Calculated properties

orthorhombic CuIrMg$_{2}$N$_{2}$ in Pmmm, no. 47 | PBEsol | lowest ω$_{opt}$(Γ) (< 0 if imaginary): -90.00 cm-1
rhombohedral Hg$_{4}$S$_{3}$Se$_{2}$Zn in R3m, no. 160 | r2SCAN | lowest ω$_{opt}$(Γ) (< 0 if imaginary): 15.63 cm-1
hexagonal C$_{2}$Lu$_{4}$SbSn in P$\bar{6}$m2, no. 187 | PET-OMAD-S (machine-learned potential) | G$_{H}$: 52.25 GPa | Young's modulus E in the Hill approximation: 129.9 GPa | C11: 153.1 GPa | C12: 47.33 GPa | C13: 50.21 GPa | C33: 156.3 GPa
ScSbSe in I4/mmm | HSE12s | volume per atom: 22.8 Å³/atom
cubic CoFeRhSi in F$\bar{4}$3m, no. 216, +2% [001] uniaxial strain | MACE-MPA-0 (machine-learned potential) | volume per atom: 12.3 Å³/atom
tetragonal Ni$_{3}$RhZn$_{4}$ in P4/mmm, no. 123 | PET-OMat-S (machine-learned potential) | bulk modulus: 154 GPa
W2Co3Cu in R-3m, on the lattice of Nb2Co3Cu | r2SCAN (remark: doubtful: the cells may be in different spin or electronic states, so their differences needn't come from the stated change) | DOS within ~0.2 eV of E$_{F}$: 0.861 states/eV per atom
cubic Ag$_{3}$PSe$_{4}$ in P$\bar{4}$3m, no. 215 | OFR2 | enthalpy of formation: -0.05 eV per atom
CoAuCu in P3m1 | HSE06 | computed bandgap energy: 0.00 eV
tetragonal Ru$_{2}$TiY in P4/mmm, no. 123 | vdW-DF-cx | volume per atom: 16.5 Å³/atom
trigonal O$_{2}$Ti in P$\bar{3}$m1, no. 164 | HSE06+D3(BJ) | volume per atom: 11.1 Å³/atom; vs experimental value: O2Ti (P42/mnm): volume = 10.39 Å³/atom (diffraction)
monoclinic BiSbSe$_{2}$Te in P2$_{1}$/m, no. 11, at 1 GPa | rVV10 | lowest ω$_{opt}$(Γ) (< 0 if imaginary): 37.74 cm-1
monoclinic BrI$_{3}$In$_{4}$O$_{4}$ in Cm, no. 8 | r2SCAN+D3(BJ) | average distance from the In site to its 4 nearest neighbors: 2.178 Å
CsCu2BiCl6 in R-3, -3% uniaxial strain along [0001] | r2SCAN+D4 | lowest ω$_{opt}$(Γ) (< 0 if imaginary): 19.43 cm-1 | ε$_{∞}$ (isotropic average): 3.358 | long-wavelength refractive index n$_{∞}$ averaged over polarisation directions: 1.832 | double refraction (n$_{e}$ − n$_{o}$): -0.310
orthorhombic CNb$_{2}$Si in Pmm2, no. 25 | rMS-RPBEl | DOS within ~0.2 eV of E$_{F}$: 0.568 states/eV per atom | mean magnitude of the group velocity on the Fermi surface: 2.647 10⁵ m/s
monoclinic Al$_{4}$As$_{3}$Sb in P2$_{1}$, no. 4 | r2SCAN+D3(BJ)-ATM | volume per atom: 22.2 Å³/atom
tetragonal CaLa$_{2}$NSn in P4/mmm, no. 123 | PBEsol | enthalpy of formation: -1.06 eV per atom
Cu2GaBS4 in I-4 | r2SCAN+D4 | static dielectric constant: 9.4
monoclinic Cs$_{2}$Li$_{2}$O$_{4}$Th in C2/m, no. 12 | HSE06 | computed bandgap energy: 4.95 eV
orthorhombic Ag$_{2}$S$_{2}$SeSn in Cmc2$_{1}$, no. 36 | PBEsol | enthalpy of formation: -0.23 eV per atom
rhombohedral Hf$_{3}$Sb$_{2}$ in R$\bar{3}$m, no. 166 | PBEsol | enthalpy of formation: -0.37 eV per atom
delafossite CuInO2 in R-3m | r2SCAN | volume per atom: 13.7 Å³/atom; vs experimental value: volume = 13.60 Å³/atom (diffraction)
AgIF6 in Fm-3m | r2SCAN | enthalpy of formation: -1.50 eV per atom
orthorhombic HfNiSi$_{3}$Ti in Amm2, no. 38 | LDA | DOS within ~0.2 eV of E$_{F}$: 0.716 states/eV per atom